Computed values

When the (001) surface plane of Pd1 Se2 (Pa-3) (6.2 Å film) is calculated with PBE, the surface energy γ is 0.18 J m-2.
When a neutral In-on-Ga antisite defect in a sheet of Ga1 In1 Se2 (48-atom cell) is calculated with LDA (remark: doubtful), the EA is 3.81 eV.
When the (010) surface of Mg2Zn3Te5 (R3m) (4.4 Å film) is calculated with PBE+U, the ionization energy is 5.71 eV.
We ran PBEsol+D3(BJ) on calcite-type ZnCO3 and found that its calculated largest gap near EF is 3.770 eV and its calculated HOMO-LUMO energy gap ΔEHL is 3.770 eV.
We ran PET-MAD-S 1.6 (machine-learned potential) on Al2 Ga1 Si1 Sr1 (P-3m1) and found that its E_form is -0.28 eV per atom.
We ran r2SCAN on Ni substituting for Co (next to 12 Co) in FeCo3 (P4/mmm) (1 in 24) and found that its D(E) averaged from about 0.4 eV below to about 0.4 eV above EF is 0.733 states/eV per atom, its spin polarisation of the electronic states near the Fermi level is -66.20 %, its total spin moment ms of the cell is 65.03 Bohr magnetons and its max. atomic spin moment ms is 2.899 Bohr magnetons.
We ran PBE0 on O4 Si1 Ti1 (C2) and found that its calculated energy gap is 5.99 eV.
When Si substituting for Al in GaAl2As3 (Imm2) (25% Si) is calculated with AM05, the calculated largest gap near EF is 0.868 eV and the calculated HOMO-LUMO energy gap ΔEHL is 0.000 eV.
When As substituting for S (site 2 of 4) in InGa3S4 (P3m1) (1 in 16) is calculated with HSE06+D3(BJ), the calculated largest gap near EF is 1.797 eV and the calculated HOMO-LUMO energy gap ΔEHL is 0.000 eV.
We ran revPBE on the (110) surface of ScInN2 (P4/mmm) (11.3 Å film) (remark: doubtful: it includes the strain energy of another functional's geometry) and found that its surface energy γ is 0.60 J m-2.
When Li3VO4 (Pmn21) is calculated with r2SCAN+rVV10 (remark: doubtful: it includes the strain energy of another functional's geometry), the E_form is -2.59 eV per atom.
We ran PBEsol on SiGe2 (C2221) and found that its cell volume per atom is 19.5 Å³ per atom.
When a neutral P vacancy defect (next to 3 Ga and 1 In) in Ga1 In1 P2 (P3m1) (36-atom cell) is calculated with PBEsol, the average outward breathing displacement of the defect's nearest neighbours is -0.162 Å and the maximum host-atom displacement Δr_max is 0.856 Å.
We ran PBE+D3 on the (100) surface plane of Au1 Cu1 Sn2 (Pnnm) (10.5 Å film) (remark: doubtful) and found that its D(E) averaged from about 0.2 eV below to about 0.2 eV above EF is 0.443 states/eV per atom.
When the (001) surface of rock-salt ScN (Fm-3m) (13.6 Å film) is calculated with r2SCAN (remark: doubtful: it includes the strain energy of another functional's geometry), the surface energy γ is 1.38 J m-2.
When a neutral Si vacancy (next to 2 Ge and 2 Si) in Ge3Si5 (Pmm2) (under +1.5% of biaxial strain in the (001) plane, 32-atom cell) is calculated with PBEsol, the average outward breathing displacement of the defect's nearest neighbours is -0.124 Å and the maximum host-atom displacement Δr_max is 0.220 Å.
When Se replacing As in WZ AlAs (1 in 18) is calculated with PBEsol, the calculated largest gap near EF is 1.455 eV and the calculated HOMO-LUMO energy gap ΔEHL is 0.000 eV. Experiment gives undoped AlAs (F-43m) a band gap of 2.16 eV.
We ran PBE on ScTaO4 (Cmc21) (remark: doubtful) and found that its electron effective mass is 2.16 m₀.
We ran vdW-DF2 on the (10-10) surface plane of N3 V2 Zr1 (P-3m1) (10.5 Å film) and found that its D(E) averaged from about 0.2 eV below to about 0.2 eV above EF is 0.570 states/eV per atom.
When Mg2InAl3O8 (Cm) is calculated with HSE06+D3(BJ)-ATM, the calculated largest gap near EF is 4.509 eV and the calculated HOMO-LUMO energy gap ΔEHL is 4.509 eV.
When Al1 C1 N3 Nb2 Ta1 (Pmm2) is calculated with MACE-MPA-0 (machine-learned potential) (remark: doubtful: the cell and its end members may not have kept one structure), the mixing energy relative to Nb3AlCN3 and Ta3AlCN3 in the Pmm2 structure is 7.100 meV/atom.
When Mo2 Se8 Ta1 W1 (Pmm2) is calculated with PBE+D3(BJ) (remark: doubtful), the D(E) averaged from about 0.4 eV below to about 0.4 eV above EF is 0.274 states/eV per atom.
We ran PBE+D3(BJ) on Ba1 K1 Na1 O4 Sn1 (P-1) and found that its cell volume per atom is 16.7 Å³ per atom.
We ran PBEsol+D3 on Zn substituting for Al in wurtzite AlN (P63mc) (12.5% Zn) (remark: doubtful: a missing or small moment may come from starting with too little spin, or none) and found that its calculated largest gap near EF is 3.706 eV. In experiments on undoped AlN (P63mc), the band gap is 6.0 eV (direct).
When a two-dimensional crystal of Bi1 S1 Sb1 Te2 (R3m) (1 layer) is calculated with PBE+D3(BJ) (remark: doubtful), the ionization energy is 4.88 eV.
When Al1 Ga1 O6 Sc2 (R3) is calculated with PBEsol (remark: doubtful), the harmonic mean of the directional hole effective masses is 1.062 m₀.
We ran LDA on the (100) surface plane of Ge1 Sn1 (Fmmm) (11.0 Å film) and found that its surface energy γ is 0.57 J m-2.
When a neutral O vacancy defect (site 1 of 4) in Nb1 O8 Ti3 (P2/m) (24-atom cell) is calculated with PBE (remark: doubtful), the D(E) averaged from about 0.4 eV below to about 0.4 eV above EF is 0.262 states/eV per atom.
We ran PBEsol on the (11-20) surface plane of Mg3 S1 Te2 (P-3m1) (10.0 Å film) and found that its ionization energy is 4.69 eV.
We ran PBE on the (110) surface of MnPtAs (F-43m) (4.2 Å film) (remark: doubtful: it includes the strain energy of another functional's geometry) and found that its surface energy γ is 1.03 J m-2.
We ran PBE on Hf replacing Sc in Ge2 Sc2 Te5 (P-3m1) (1 in 8) (remark: doubtful: it includes the strain energy of another functional's geometry) and found that its energy of substitution is 1.50 eV.
We ran MACE-MPA-0 (machine-learned potential) on the (10-10) surface plane of Cl1 Cs2 I1 (R-3m) (10.1 Å film) and found that its surface energy γ is 0.27 J m-2.